Computed values

At the r2SCAN level, Sn<sub>2</sub>LaKO<sub>6</sub> (space group No. 123) shows a formation energy per atom of -2.4 eV atom⁻¹. At the SevenNet-l3i5 (machine-learned potential) level, In<sub>3</sub>Ag (space group No. 139) shows a V/N of 25 Å³/atom. According to PBE, GaInN<sub>2</sub> (space group No. 8) has an average electron effective mass of 0.05 m_e. At the r2SCAN level, MoTaN2 (space group Pnnm) (remark: doubtful: it includes the strain energy of another functional's geometry) shows a formation energy per atom of -0.8 eV atom⁻¹. At the PBEsol level, SnS (space group Fm-3m) (on the lattice of GeS) shows an elastic tensor component C<sub>11</sub> of 308.9 GPa, an elastic tensor component C<sub>12</sub> of 50.58 GPa and an elastic tensor component C<sub>44</sub> of -32.72 GPa. At the PET-OMAD-S+D3(BJ) (machine-learned potential) level, SbI3 (space group P-31m) shows a V/N of 36 Å³/atom. Experimentally, SbI3 (R-3) has a volume of 42.20 Å³/atom (diffraction). At the LDA level, a sheet of SnSeTe (remark: doubtful) shows an E<sub>vac</sub> − E<sub>F</sub> of 5.1 eV. At the GW (G₀W₀@PBE) level, ZrOS (space group No. 156) shows a calculated band gap of 3.0 eV.